Calculated properties

compound & space group & theory & result & measured \\
\hline
K2Cd(CN)4 & Fd-3m & PBE+D3 & energy of formation -0.04 eV/atom & - \\
α-cadmium sulfate & Pmn2₁, #31 & HSE06+D3 & computed least direct gap 5.69 eV & - \\
1T-TiTe$_2$ & P$\bar{3}$m1 & OFR2 & lattice constant a 3.759 Å; lattice constant c 6.574 Å & a = 3.76, c = 6.52 Å (CdI2 type) \\
phase II CsNO$_3$ & - & rVV10 & lattice constant a 10.798 Å; lattice constant c 7.649 Å & a = 10.95, c = 7.8 Å (diffraction) \\
rock-salt SrTe & - & GGA-PBEsol & elastic constant C33 86.6 GPa; elastic constant C44 14.9 GPa; elastic constant C66 14.9 GPa & - \\
Ti$_2$AlN MAX phase & - & AM05 & energy of formation -1.24 eV/atom & - \\
Ba2YCu3O7 & Pmmm & BEEF-vdW & bulk modulus 102 GPa & bulk modulus 114.8 GPa (single crystal, high-pressure X-ray diffraction) \\
wakefieldite (CeVO$_4$) & - & HSE & energy of formation -3.16 eV/atom & - \\
tetragonal LiBa$_4$Ga$_5$Se$_{12}$ (lithium barium gallium selenide) & P$\bar{4}$2$_1$c & HSE06+D3 & computed least direct gap 3.04 eV & - \\
galena (PbS) & Fm-3m & HSE06+D3 & bulk modulus 64 GPa & bulk modulus 58.6 GPa (galena, single crystal, 298 K, adiabatic) \\
rhombohedral CsIO$_3$ & R3m & B3LYP & computed least direct gap 4.98 eV & band gap 4.2 eV (powder) \\
orthorhombic Ba$_3$Gd$_2$P$_4$S$_{16}$ & Pbcn & GGA-PBEsol & lattice constant b 10.217 Å; lattice constant c 12.560 Å & a = 19.127, b = 10.28, c = 12.648 Å (293 K, diffraction, on the paper's own axes) \\